First-principles data

compound & space group & case & method & remark & result & measured \\
\hline
SnInAu3Co3 & Pmm2 & - & DFT-LDA & - & electronic density of states near the Fermi level (within about 0.2 eV) 0.845 states/eV per atom; spin polarization around the Fermi energy -52.53 %; maximum local spin moment 1.799 Bohr magnetons & - \\
MgBNi3 & Pm-3m & - & GGA-PBE & - & electronic density of states near the Fermi level (within about 0.2 eV) 0.758 states/eV per atom; ħω_p (directional average) 3.892 eV; orientation-averaged ρλ product 9.463 10⁻¹⁶ Ω m² & - \\
Au3K2 & Immm & - & r2SCAN meta-GGA & - & electronic density of states near the Fermi level (within about 0.2 eV) 0.197 states/eV per atom & - \\
FeNi3B2 & Fmm2 & +3% uniaxial strain along [010] & DFT-LDA & not the ground state & electronic density of states near the Fermi level (within about 0.2 eV) 0.830 states/eV per atom; spin polarization around the Fermi energy -25.61 %; maximum local spin moment 1.589 Bohr magnetons & - \\
face-centered cubic Pt & - & - & GGA-PBEsol & - & electronic density of states near the Fermi level (within about 0.2 eV) 1.790 states/eV per atom; ⟨vF⟩ 4.367 10⁵ m/s; Voigt–Reuss–Hill shear modulus 66.02 GPa; modulus of elasticity (Hill average) 184.1 GPa; c11 358.3 GPa; c12 255.7 GPa & shear modulus = 61 GPa (fcc, commercial purity), Young's modulus = 172 GPa (fcc), C11 = 348.7 GPa (single crystal, 300 K, inelastic X-ray scattering), C12 = 251 GPa (fcc) \\
MgLi2Sn & Fm-3m & - & LAK & - & electronic density of states near the Fermi level (within about 0.2 eV) 0.210 states/eV per atom; ⟨vF⟩ 8.758 10⁵ m/s & - \\
BaNa2NBr & P4/mmm & cell parameters taken from Na2BaNI & GGA-PBEsol & - & electronic density of states near the Fermi level (within about 0.2 eV) 0.354 states/eV per atom; Voigt–Reuss–Hill shear modulus 17.85 GPa; modulus of elasticity (Hill average) 42.76 GPa; c11 40.10 GPa; c12 11.17 GPa; c13 10.82 GPa & - \\
Sn8CuAu & C222 & - & GGA-PBEsol & doubtful & electronic density of states near the Fermi level (within about 0.2 eV) 0.456 states/eV per atom & - \\
NiPdGeSi & Pmc21 & - & RPBE & - & electronic density of states near the Fermi level (within about 0.2 eV) 0.294 states/eV per atom & - \\
KGeAsCl2 & P-6m2 & under 1.5 GPa & GGA-PBE & - & electronic density of states near the Fermi level (within about 0.2 eV) 1.131 states/eV per atom & - \\
SnAuAg2 & Pmm2 & cell parameters taken from Ag2CuSn & PW91 & - & electronic density of states near the Fermi level (within about 0.2 eV) 0.252 states/eV per atom & - \\
InAuSb2 & P-4m2 & - & r2SCAN meta-GGA & - & electronic density of states near the Fermi level (within about 0.2 eV) 0.483 states/eV per atom; ⟨vF⟩ 6.983 10⁵ m/s; Voigt–Reuss–Hill shear modulus 8.11 GPa; modulus of elasticity (Hill average) 23.15 GPa; c11 74.30 GPa; c12 35.46 GPa & - \\
PbGeAs2 & R3m & - & PBEsol+D3(BJ) & - & electronic density of states near the Fermi level (within about 0.2 eV) 0.407 states/eV per atom & - \\
TaHfVTe6 & P3m1 & - & PBE+D3(BJ) & - & electronic density of states near the Fermi level (within about 0.2 eV) 0.611 states/eV per atom; spin polarization around the Fermi energy 32.73 %; maximum local spin moment 1.351 Bohr magnetons & - \\
beta-tin-type InSb & - & +1.6% biaxial strain parallel to (001) & GGA-PBEsol & - & electronic density of states near the Fermi level (within about 0.2 eV) 0.423 states/eV per atom; ⟨vF⟩ 11.80 10⁵ m/s; average of the two in-plane principal stresses (tension taken as positive) 2.124 GPa & - \\
ZnCuO2 & P-6m2 & - & DFT-LDA & - & electronic density of states near the Fermi level (within about 0.2 eV) 0.522 states/eV per atom; ⟨vF⟩ 2.929 10⁵ m/s & - \\
WTaSe2Te2 & P3m1 & +2% biaxial strain parallel to (0001) & GGA-PBEsol & - & electronic density of states near the Fermi level (within about 0.2 eV) 0.504 states/eV per atom & - \\
MoTiH & Cm & ε_[001] = -3%, uniaxial & r2SCAN meta-GGA & - & electronic density of states near the Fermi level (within about 0.2 eV) 0.661 states/eV per atom; ⟨vF⟩ 3.880 10⁵ m/s & - \\
ordered Zr0.5Ti0.5Si & Pmmm & - & LAK & - & electronic density of states near the Fermi level (within about 0.2 eV) 0.444 states/eV per atom; ⟨vF⟩ 5.080 10⁵ m/s & - \\
Co7Rh3 & P3m1 & +1% biaxial strain parallel to (0001) & DFT-LDA & - & electronic density of states near the Fermi level (within about 0.2 eV) 1.158 states/eV per atom; spin polarization around the Fermi energy -14.39 %; maximum local spin moment 1.697 Bohr magnetons & - \\
SnCuO2 & P4mm & - & GGA-PBE & - & electronic density of states near the Fermi level (within about 0.2 eV) 0.421 states/eV per atom; ⟨vF⟩ 3.472 10⁵ m/s & - \\
InAg & C2/m & (001)-plane biaxial strain: -3.6%, cell clamped out of plane & r2SCAN meta-GGA & - & electronic density of states near the Fermi level (within about 0.2 eV) 0.285 states/eV per atom; ⟨vF⟩ 12.86 10⁵ m/s; total energy per atom referenced to zero strain 28.04 meV per atom; average of the two in-plane principal stresses (tension taken as positive) -6.569 GPa & - \\
FeCrB7C & Pm & - & GGA-PBEsol & - & electronic density of states near the Fermi level (within about 0.2 eV) 0.368 states/eV per atom & - \\
NbHfCN & P4/mmm & cell parameters taken from TiNbCN & GGA-PBE & - & electronic density of states near the Fermi level (within about 0.2 eV) 0.303 states/eV per atom; ⟨vF⟩ 8.985 10⁵ m/s & - \\
CuAu2Co & C2/m & - & SCAN & - & electronic density of states near the Fermi level (within about 0.2 eV) 0.416 states/eV per atom; ⟨vF⟩ 6.432 10⁵ m/s; spin polarization around the Fermi energy -37.69 %; maximum local spin moment 1.833 Bohr magnetons & - \\
AlNdSi & I41md & -1.5% biaxial strain parallel to (001) & GGA-PBE & - & electronic density of states near the Fermi level (within about 0.2 eV) 2.128 states/eV per atom; spin polarization around the Fermi energy 83.98 %; maximum local spin moment 3.085 Bohr magnetons; total energy per atom referenced to zero strain 21.82 meV per atom; average of the two in-plane principal stresses (tension taken as positive) -2.045 GPa & - \\
Sn2HgPb2Te5 & P4mm & - & SCAN & - & electronic density of states near the Fermi level (within about 0.2 eV) 0.309 states/eV per atom & - \\
B19 TiPd & Pmma & - & revPBE & - & electronic density of states near the Fermi level (within about 0.2 eV) 1.203 states/eV per atom; ⟨vF⟩ 2.853 10⁵ m/s & - \\
Fe3Si & Pm-3m & - & DFT-LDA & - & electronic density of states near the Fermi level (within about 0.2 eV) 1.407 states/eV per atom; ⟨vF⟩ 1.791 10⁵ m/s; spin polarization around the Fermi energy -51.88 %; maximum local spin moment 1.494 Bohr magnetons & Fe3Si (DO3, Fm-3m): ordered moment = 2.2 μB (for Fe, B site) \\
Mg2SnCdO4 & P4/mmm & - & GGA-PBE & - & electronic density of states near the Fermi level (within about 0.2 eV) 0.101 states/eV per atom & - \\
SnNbS4 & P2/m & - & optB88-vdW & - & electronic density of states near the Fermi level (within about 0.2 eV) 0.441 states/eV per atom & - \\
zinc-blende FeO & F-43m & - & DFT-LDA & not the ground state & electronic density of states near the Fermi level (within about 0.2 eV) 1.122 states/eV per atom; ⟨vF⟩ 1.811 10⁵ m/s; spin polarization around the Fermi energy -62.45 %; maximum local spin moment 3.092 Bohr magnetons & FeO (Fm-3m): ordered moment = 4.03 μB (for Fe, for the composition Fe₀.₉₉O, at 8 K, by neutron diffraction, on a powder) \\